Computed values

Experiment gives Ca2Mn3O8 (C2/m) a Curie-Weiss temperature of -150.5 K (by magnetic susceptibility, on a polycrystal). Within HSE06 fit to orders, Ca₂Mn₃O₈ in C2/m (transition: either) is found to have a paramagnetic Curie temperature θp by energy-mapping analysis with HSE06 of -9 K.